* SrCr₃O₄ in Pm3̄n: r²SCAN magnetic moment 0.00 Bohr magnetons per atom
* Sb2Te3 in P4/m: r2SCAN+D4 magnetic moment 0.00 Bohr magnetons per atom
* U3Cu4Ge4 in Immm: r²SCAN magnetic moment 0.00 Bohr magnetons per atom; vs measured: net moment 0.464 μB/atom (along a, on a single crystal)
* AgAuBr₂Cl₂ in C2/c: rev-vdW-DF2 magnetic moment 0.00 Bohr magnetons per atom
* thallium chloride in Cmcm: r²SCAN magnetic moment 0.00 Bohr magnetons per atom
* Ca₂Mn₂Si₂C in C2/m: r²SCAN magnetic moment 0.00 Bohr magnetons per atom
* molybdenum nitride trichloride in I4/m: GGA-PBE magnetic moment 0.00 Bohr magnetons per atom
* CrHSeS in I41md: GGA-PBE magnetic moment 0.75 Bohr magnetons per atom
* BiCuSCl₂ in Cmcm: HSE06+D3 magnetic moment 0.00 Bohr magnetons per atom
* Ca₅Mn₂O₄(OH)₈ in P1̄: r2SCAN+U+rVV10 magnetic moment 0.00 Bohr magnetons per atom
* MgBeH₄ in I4̄: r²SCAN magnetic moment 0.00 Bohr magnetons per atom
* ordered Na₁.₅Li₀.₅SnO₃ in C2/m: r2SCANh magnetic moment 0.00 Bohr magnetons per atom